Computed values

[HSE06] cubic GeS (space group Fm-3m, no. 225) (remark: doubtful: the gap is so narrow that the bands may be crossed or inverted): computed lowest direct band-gap energy E_dir = 0.093 eV [measured: GeS (Pnma): smallest direct gap 1.59 eV (single crystal, 295 K, photoreflectance)]
[PET-OMat-S (machine-learned potential)] L12 Pd3Fe (space group Pm-3m, no. 221): volume per atom = 14.7 Å3/atom
[PBE] Cd3 Hg1 S6 Zn2 (space group Cm, no. 8), -1.2% axial strain in the [100] direction: computed band gap Eg = 0.91 eV
[PBE] Ge1 Hf3 O8 (space group P2/m, no. 10): volume per atom = 12.1 Å3/atom
[GFN1-xTB (tight binding)] As1 Ga1 In1 P1 (space group R3m, no. 160), -1.2% biaxial strain parallel to (0001): volume per atom = 24.0 Å3/atom
[rev-vdW-DF2] CrSBr (space group Pmmn): volume per atom = 22.0 Å3/atom
[PBE] CrMoB4 (space group P-6m2): density ρ = 6.201 g cm⁻³, average nearest-neighbor distance = 1.898 angstrom, a-axis lattice constant = 2.971 angstrom, c-axis lattice parameter = 13.40 angstrom, mean Cr-site bond distance (CN = 10) = 2.214 angstrom
[PBEsol] O5 Ta2 (space group I4/mmm, no. 139): energy difference ΔE with respect to the Cm phase = 120.6 meV atom⁻¹